Calculated properties

[PW91] Mo5N8W3 (P3m1, No. 156): density of states within about 0.4 eV of the Fermi energy = 0.388 states/eV per atom
[MACE-MPA-0 (machine-learned potential)] zinc-blende SiGe (F-43m): Voigt–Reuss–Hill shear modulus = 42.90 GPa, VRH Young's modulus = 108.1 GPa, energy per atom referenced to the Pmm2 structure = 9.94 meV atom⁻¹
[HSEsol] MnTe (P6_3/mmc, No. 194), external pressure of 4 GPa: net magnetic moment μ = 0.0 Bohr magnetons per atom
[r²SCAN] AlCoRuTa (P4mm, No. 99), external pressure of 6 GPa: computed band-gap energy = 0.0 eV
[LDA] NbS4W, 2D form, -2% in-plane uniaxial strain perpendicular to the shortest lattice vector: computed band-gap energy = 0.0 eV
[PBEsol] AlGaInSb3 (P3m1, No. 156) (remark: without LO-TO splitting): ω_max(Γ) = 313 cm⁻¹
[LDA] Cu2IrSn (R3m, No. 160), external pressure of 2.5 GPa: volume = 14 Å3/atom
[PBE+U] As3Ga2MnO12 (C2, No. 5): a = 8.997 Å, lattice parameter b = 5.097 Å, length of lattice vector c = 11.86 Å, angle β between the conventional lattice vectors a and c = 90.10 deg
[PBE] AlHf (P4/mmm, No. 123): ΔHf = -0.3 eV atom⁻¹ [measured: AlHf (Cmcm): formation enthalpy -79.79 kJ/mol (direct synthesis calorimetry)]
[PBE0@PBE] chalcopyrite GeP2Zn (I-42d, No. 122): computed lowest direct band-gap energy E_dir = 2.675 eV [measured: smallest direct gap 2.39 eV (300 K, reflectance spectra)]
[PBE] O2Sc2Te (I4/mmm, No. 139), ε_[001] = -1%, uniaxial: a = 3.733 Å, length of lattice vector c = 11.71 Å, ρ_calc = 5.077 g/cc, mean nearest-neighbour distance = 2.340 Å, shortest center-to-vertex distance in the Sc coordination polyhedron = 2.103 Å, distance from scandium to the furthest atom in its first coordination sphere = 2.103 Å
[PBEsol] I2KO8Rb (R-3m, No. 166): volume = 21 Å3/atom